Calculated properties

When Zr5TiZn4 (P4/mmm) is calculated with r²SCAN, the mean atomic volume is 18.8 Å3/atom.
When ZrFe4Si2 (P42/mnm) is calculated with GGA-PBEsol, the mean atomic volume is 12.2 Å3/atom.
When PdSe2 (Pa-3) is calculated with PET-OMat-S (machine-learned potential), the mean atomic volume is 20.6 Å3/atom. Experiment gives PdSe2 (Pbca) a volume of 21.20 Å³/atom (diffraction).
When Ba2 O10 Ru3 (C2/m, No. 12) is calculated with r²SCAN, the mean atomic volume is 14.1 Å3/atom.
We ran r²SCAN+rVV10 on InGa2Sb3 (Cmc21) and found that its mean atomic volume is 30.4 Å3/atom.
When Al1 Au4 Ga3 Zr4 (P-43m, No. 215) is calculated with r²SCAN+D3(BJ)-ATM, the mean atomic volume is 20.4 Å3/atom.
We ran vdW-DF-C09 on Au1 Ir2 Zn3 (P2/m, No. 10) and found that its mean atomic volume is 14.0 Å3/atom.
When N1 Sc6 Sn2 (Fm-3m, No. 225) is calculated with r²SCAN, the mean atomic volume is 20.1 Å3/atom.